DFT results

Compound, Space group, Case, measured, Functional, Theoretical Eg [eV]
LiNbO3-type TaLiO3, -, -, "band gap = 4.53 eV (powder, diffuse reflectance)", HSE06@PBE, 5.7
InBPSb, P3m1, -, -, DFT-LDA, 0.0
Mo4S6SeTe, P3m1, -, -, rev-vdW-DF2, 0.2
Hg2Pb3Te5, C2/m, +2.4% biaxial strain in the (100) plane, -, r2SCAN meta-GGA, 0.0